21R-silicon carbide, -0.75% uniaxial strain along [1-100] | PBEsol | lattice parameter along the a axis: 3.065 Å | c lattice constant: 52.93 Å | volumetric mass density: 3.233 g/cm³ | mean distance to the closest neighbouring atom: 1.879 Å | minimum first-shell distance around C: 1.878 Å | longest C–X distance (X = first-shell neighbor): 1.894 Å [lab value: unstrained SiC (21R, R3m): a = 3.08, c = 52.89 Å; unstrained SiC (phase not stated): density = 3.16 g/cm³]
BN (boron nitride) [P-6m2, hexagonal] | rev-vdW-DF2 | lattice parameter along the a axis: 2.511 Å | c lattice constant: 6.478 Å | volumetric mass density: 2.331 g/cm³ | mean distance to the closest neighbouring atom: 1.449 Å | shortest interatomic distance involving B: 1.449 Å [lab value: a = 2.504, c = 6.674 Å (α-BN, graphite type); BN (cubic (β), F-43m): density = 3480 kg/m³, or 3.48 g/cm³]
Cu3Zn2Al5 [Cm], -2.4% uniaxial strain along [001] | PBEsol | lattice parameter along the a axis: 12.18 Å | lattice parameter b: 4.222 Å | c lattice constant: 6.861 Å | volumetric mass density: 5.264 g/cm³ | mean distance to the closest neighbouring atom: 2.474 Å | minimum first-shell distance around Zn: 2.489 Å
6H-CdI2 [P-3m1], -3% biaxial strain in the (0001) plane | PBE+D3(BJ) | lattice parameter along the a axis: 4.114 Å | c lattice constant: 20.97 Å | volumetric mass density: 5.937 g/cm³ | mean distance to the closest neighbouring atom: 2.972 Å | minimum first-shell distance around Cd: 2.972 Å | longest Cd–X distance (X = first-shell neighbor): 2.972 Å [lab value: unstrained CdI2 (P-3m1 polytype with c = 20.52 A): a = 4.24, c = 20.52 Å; unstrained CdI2 (α): density = 5.67 g/cm³]
CoPbH3 [Cmcm] | rVV10 | lattice parameter along the a axis: 3.301 Å | lattice parameter b: 14.01 Å | c lattice constant: 5.074 Å | volumetric mass density: 7.623 g/cm³ | mean distance to the closest neighbouring atom: 1.497 Å | minimum first-shell distance around Co: 1.604 Å
SnSi5C6 [P3m1, trigonal], at 5 GPa | PBEsol | lattice parameter along the a axis: 3.134 Å | c lattice constant: 15.47 Å | volumetric mass density: 4.181 g/cm³ | mean distance to the closest neighbouring atom: 1.885 Å | minimum first-shell distance around C: 1.829 Å | longest C–X distance (X = first-shell neighbor): 2.034 Å
NiAs-type manganese antimonide [P63/mmc, hexagonal], spins alternating (0001) planes | PBE | lattice parameter along the a axis: 4.039 Å | volumetric mass density: 7.337 g/cm³ | mean distance to the closest neighbouring atom: 2.728 Å [lab value: MnSb (NiAs type (B8), P63/mmc): a = 4.128, c = 5.789 Å (at about 50 at.% Sb, X-ray diffraction); MnSb (P63/mmc): density = 6.9 g/cm³]
CSi7 [Pm, monoclinic] | r2SCAN | lattice parameter along the a axis: 6.034 Å | lattice parameter b: 3.622 Å | c lattice constant: 6.333 Å | volumetric mass density: 2.503 g/cm³ | mean distance to the closest neighbouring atom: 2.136 Å | β (conventional cell): 90.40 deg
LaYCu2Sb4 [P4mm, tetragonal], -1.2% biaxial strain in the (110) plane | PBEsol | lattice parameter along the a axis: 4.282 Å | c lattice constant: 9.855 Å | volumetric mass density: 7.739 g/cm³ | mean distance to the closest neighbouring atom: 2.847 Å | minimum first-shell distance around Cu: 2.626 Å | longest Cu–X distance (X = first-shell neighbor): 2.628 Å
Sc3AlN4 [Cmmm, orthorhombic], +1% uniaxial strain along [001] | LDA | lattice parameter along the a axis: 6.122 Å | lattice parameter b: 8.706 Å | c lattice constant: 3.106 Å | volumetric mass density: 4.371 g/cm³ | mean distance to the closest neighbouring atom: 2.154 Å | minimum first-shell distance around Sc: 2.178 Å
WMoN2 [P3m1] | PBEsol | lattice parameter along the a axis: 5.677 Å | c lattice constant: 5.675 Å | volumetric mass density: 12.91 g/cm³ | mean distance to the closest neighbouring atom: 2.144 Å
Y3Cr7B2 [P63/mmc, hexagonal] | PBE | lattice parameter along the a axis: 5.181 Å | c lattice constant: 14.95 Å
LaRu3Si2 [P6/mmm, hexagonal] | PBEsol | lattice parameter along the a axis: 5.609 Å | c lattice constant: 3.593 Å | volumetric mass density: 8.451 g/cm³ | mean distance to the closest neighbouring atom: 2.555 Å | minimum first-shell distance around Ru: 2.419 Å | longest Ru–X distance (X = first-shell neighbor): 2.419 Å [lab value: a = 5.676, c = 3.558 Å (powder XRD at room temperature)]
AlCNi3 [Pm-3m, cubic] | PBEsol | lattice parameter along the a axis: 3.733 Å | volumetric mass density: 6.864 g/cm³ | mean distance to the closest neighbouring atom: 2.021 Å | minimum first-shell distance around C: 1.867 Å | longest C–X distance (X = first-shell neighbor): 1.867 Å
SnPtS4 [P2/m, monoclinic], +1% biaxial strain in the (100) plane | PBE+D3(BJ) | lattice parameter along the a axis: 5.216 Å | lattice parameter b: 3.668 Å | c lattice constant: 6.320 Å | volumetric mass density: 6.070 g/cm³ | mean distance to the closest neighbouring atom: 2.437 Å | minimum first-shell distance around Pt: 2.410 Å
Hg2SSe [Cm, monoclinic], +1.2% biaxial strain in the (001) plane | PBEsol | lattice parameter along the a axis: 15.91 Å | lattice parameter b: 4.307 Å | c lattice constant: 7.317 Å | volumetric mass density: 7.734 g/cm³ | mean distance to the closest neighbouring atom: 2.589 Å | minimum first-shell distance around Se: 2.648 Å